Calculated properties

CsCdBi [P4/nmm, No. 129], [100], [001] shear strain component = +5.4% by HSE06 => density of states within about 0.2 eV of the Fermi level 0.058 states/eV per atom, energy relative to the unstrained cell 2.005 meV/atom, shear stress 0.309 GPa
BeZn3Te4 [P-43m, No. 215], +1.5% (001) biaxial strain by CAM-B3LYP => theoretical smallest direct gap 4.946 eV
L12 Mn3Ge [Pm-3m, No. 221], under uniaxial strain of +2.4% in the [001] direction by HSE06 (remark: doubtful) => lowest optical phonon at the zone centre (negative if imaginary) 143.4 cm⁻¹
zinc-blende GaSb [F-43m], +2.4% biaxial strain in the (111) plane by optB86b-vdW => energy relative to the unstrained cell 10.27 meV/atom, mean in-plane stress, positive in tension 2.330 GPa
SrSnP2O8 [C2/m, No. 12] by r2SCAN => density 4.117 g/cm³, mean distance to the nearest neighbour 1.658 Å, lattice constant a 8.075 Å, lattice constant b 5.260 Å, lattice constant c 7.538 Å, β of the conventional cell 93.50 ° [measured: SrSnP2O8 (C2/c): density 4.146 g/cm³ (single crystal, 298 K, X-ray density, single-crystal X-ray diffraction)]
ZnIn3AsTe4 [P1, No. 1] by HSE06 => lattice constant a 6.203 Å, lattice constant b 7.573 Å, lattice constant c 7.597 Å, density 5.555 g/cm³, mean distance to the nearest neighbour 2.640 Å
scheelite-type CaMoO4 [I41/a], +1% biaxial strain in the (110) plane, other dimensions held by vdW-DF-cx => theoretical smallest direct gap 3.586 eV [measured: unstrained CaMoO4 (I41/a): band gap 3.87 eV (powder, optical band gap)]
SrTiO3 [P21/m, No. 11], under uniaxial strain of -3% in the [001] direction by HSE06+BSE => binding energy of the lowest direct exciton 1.776 eV, energy of the lowest bright exciton 4.360 eV, refractive index at 589 nm with excitons 1.959 [measured: unstrained SrTiO3 (Pm-3m): refractive index 2.41 (visible light)]
Cd3Zn2STe4 [Imm2, No. 44] by r2SCAN (remark: without LO-TO splitting) => highest zone-center phonon frequency 247 cm⁻¹
Y3Sb2S [P-3m1, No. 164] by HSE06 => formation energy -1.6 eV per atom
BeCuAgGeS4 [I-4, No. 82] by HSE06 => volume 19 Å³ per atom
FrAg3S2 [P-3m1] by DD-RSH-CAM+SOC => theoretical band gap 3.9 eV
Sb2Al3P5 [I-4m2], at 3 GPa by PBEsol (remark: without LO-TO splitting) => highest zone-center phonon frequency 469 cm⁻¹
CdSnSTe [Cm] by HSE06 (remark: doubtful) => mean electron effective mass 0.48 electron masses
CdInGaSe2Te2 [C2, No. 5] by SOGGA11 => mean electronic relative permittivity 6.917, long-wavelength refractive index (mean over directions) 2.630
Sr2Sn4TeS5 [C2, No. 5] by r2SCAN (remark: doubtful: the cells may differ in a second way, such as a distortion that only some of them made, so their differences needn't come from the stated change) => mean electronic relative permittivity 10.54